Calculated properties

La2 Ni2 O5 in #15 by r2SCAN -> lattice constant a 7.824 Å, lattice constant b 7.762 Å, lattice constant c 7.490 Å
Fe2 Mo1 Pt3 in #123 by PBEsol -> bulk modulus 249 GPa
AuCuSn2 in P-3m1 by PET-OMAD-S (machine-learned potential) -> bulk modulus 83 GPa
La1 N1 Ni1 in #131, Pd-for-Ni substitution (Pd(Ni)), 25% Pd-doped by PBEsol+DMFT -> largest lasting moment of a d shell in the paramagnet 0.033 μB, largest instantaneous moment of a d shell 0.880 μB
Fe2 Sn1 Ta1 in #225, Ga-for-Sn substitution (Ga(Sn)), sublattice concentration 1/8 by PBEsol (remark: not the ground state) -> density of states within about 0.4 eV of the Fermi level 0.642 states/eV per atom, spin polarisation near the Fermi level 57.36 %, net spin moment of the cell 7.05 μB, largest spin moment on one atom 0.805 μB
Al1 In5 P6 in #25, neutral Al-on-P antisite defect (Al(P)) (site 3 of 4), supercell of 24 atoms by r2SCAN (remark: doubtful: the moment doesn't fit the electron count, so bands are partly filled on this k-mesh) -> net spin moment of the cell 1.229 μB, largest spin moment on one atom 0.100 μB
Be16PO15 in Cm by PBEsol+SOC -> largest spin moment on one atom 0.326 μB, largest orbital moment on one atom, in size 0.000 μB
orthorhombic ZnSiN2 in #33, Ni-for-Si substitution (Ni(Si)), sublattice concentration 1/8 by HSEsol -> theoretical widest gap near the Fermi level 1.887 eV, theoretical gap between filled and empty levels 0.789 eV, net spin moment of the cell 2 μB, largest spin moment on one atom 1.441 μB
Cr3 K1 S5 in #12, neutral vacancy on the S sublattice (V(S)) (site 4 of 5), supercell of 36 atoms by PBEsol (remark: not the ground state) -> theoretical gap between filled and empty levels 0.000 eV
BaSrCuAsO in Pm by r²SCAN+rVV10 -> hole mass (harmonic mean over directions) 0.370 m_e, energy of mixing from Ba2CuAsO and Sr2CuAsO in the P21/m structure 11.26 meV/atom
Mg1 O6 Ti3, (11-20) film, ~8 Å thick, indexed on the ordered crystal's axes by r2SCAN -> ionization potential 4.13 eV
CaPd2NiGa4 in R-3m, Pt substituting for Pd, 1 in 8 by r²SCAN+rVV10 -> density of states within about 0.4 eV of the Fermi level 0.370 states/eV per atom
Cu3NiAl4 in P4/mmm by PBEsol -> formation energy -0.32 eV/atom
Ca7 Cu1 O12 Pt2 in #5, Ir-for-Pt substitution (Ir(Pt)), sublattice concentration 1/4 by PBEsol -> net spin moment of the cell 3 μB, largest spin moment on one atom 0.564 μB
H3 K1 O2 in #14 by PBEsol -> theoretical widest gap near the Fermi level 4.542 eV, theoretical gap between filled and empty levels 4.542 eV
Nb1 Se6 W2 in #8 by rVV10 -> density of states within about 0.4 eV of the Fermi level 0.419 states/eV per atom
Sn2Se3Te in Cc by rev-vdW-DF2 -> density of states within about 0.4 eV of the Fermi level 0.438 states/eV per atom
As1 Ba1 O6 Sb1(11-20) surface in #149, d_slab = 5.1 Å by MACE-MPA-0 (machine-learned potential) -> surface energy 0.65 J/m2
wurtz-stannite Ag2CdSiS4, Nb-for-Cd substitution (Nb(Cd)), sublattice concentration 1/4 by LDA -> theoretical widest gap near the Fermi level 1.127 eV, theoretical gap between filled and empty levels 0.048 eV [experiment: undoped Ag2CdSiS4 (Pmn21): band gap 2.56 eV (powder, diffuse reflectance)]
Be1 Cl6 Sb1 Tl1 in #143, sheet, layer count 2 by rVV10 -> theoretical smallest direct gap 2.459 eV
Br1 K3 O1(100) surface in #127, d_slab = 18.2 Å by mBEEF -> ionization potential 1.76 eV
Au1 Ni1 Sb1 Sn1(11-20) surface in #156, d_slab = 10.3 Å by optB86b-vdW -> density of states within about 0.2 eV of the Fermi level 0.536 states/eV per atom
La5Sn3Cl in P63/mcm by PBEsol -> density of states within about 0.4 eV of the Fermi level 0.848 states/eV per atom
Al1 N1 O2 Zn2(100) surface in #36, d_slab = 9.5 Å by r²SCAN+D3(BJ)-ATM -> electron affinity 3.29 eV